Mn(BH4)2 (P-4n2): calculated and measured properties

Volume. Calculations give 8.28 Å³/atom with r2SCAN. Experiment gives 8.51 Å³/atom (295 K, diffraction).